Na3HfTaSi3O12 [Cc] was studied in HSE06, of the electrons alone, at long wavelengths, where its birefringence equals 0.016 and its refractive index (RI) equals 1.676.

As measured, NaNO2 (Imm2) has a refractive index of 1.4125 (single crystal, along c, minimum deviation). Within r2SCAN, of the electrons alone, at long wavelengths, ferroelectric NaNO2 is found to have a birefringence of 0.289 and a refractive index (RI) of 1.479.

Within r2SCAN+U, of the electrons alone, at long wavelengths, Sr2BiVO6 [Cmc21] is found to have a birefringence of 0.159 and a refractive index (RI) of 1.907.

LuGaO3 [P63cm] was studied in r2SCANh, of the electrons alone, at long wavelengths, where its birefringence equals 0.002 and its refractive index (RI) equals 1.946.

Within PBE0, of the electrons alone, at long wavelengths, Li2PbF6 [P-31m] is found to have a birefringence of 0.007 and a refractive index (RI) of 1.517.

Zn2Ge3O8 [P4332] was studied in r2SCANh, of the electrons alone, at long wavelengths, where its birefringence equals 0.000 and its refractive index (RI) equals 1.874.

Within r2SCAN, of the electrons alone, at long wavelengths, MgZn2P2 [P-3m1] is found to have a birefringence of 0.035 and a refractive index (RI) of 3.256.

Sc3O4Br [Cmcm] was studied in r2SCAN, of the electrons alone, at long wavelengths, where its birefringence equals 0.033 and its refractive index (RI) equals 2.095.